Simulation summary

Hf2Pd intermetallic (space group I4/mmm), +0.5% biaxial strain in the (001) plane
functional: PBEsol
atomic volume: 18.9 Å^3/atom
expt.: unstrained Hf2Pd (I4/mmm): volume 19.48 Å³/atom (diffraction)

zirconium tantalum germanide ZrTaGe2 (space group P4/mmm)
functional: MACE-MPA-0 (machine-learned potential)
atomic volume: 18.9 Å^3/atom

Mg3NF3 (space group Pm-3m), +1.2% biaxial strain in the (111) plane
functional: PBE
atomic volume: 11.5 Å^3/atom
expt.: unstrained Mg3NF3 (Pm-3m): volume 10.71 Å³/atom (diffraction)

ZnO (space group F-43m), at 3 GPa
functional: r2SCAN
atomic volume: 11.6 Å^3/atom
expt.: ZnO (P63mc) at ambient pressure: volume 11.80 Å³/atom (diffraction)

AlSb (space group F-43m), +1.5% biaxial strain in the (001) plane
functional: PET-OMat-S (machine-learned potential)
atomic volume: 30.7 Å^3/atom
expt.: unstrained AlSb (F-43m): volume 28.86 Å³/atom (diffraction)

nickeline (NiAs) (space group P63/mmc)
functional: PBE
atomic volume: 14.5 Å^3/atom
expt.: volume 14.07 Å³/atom (diffraction)

Cu (copper), at 1.5 GPa
functional: PBE
atomic volume: 11.8 Å^3/atom
expt.: Cu (Fm-3m) at ambient pressure: volume 11.81 Å³/atom (diffraction)

zinc-blende aluminum phosphide (space group F-43m)
functional: r2SCAN
atomic volume: 20.6 Å^3/atom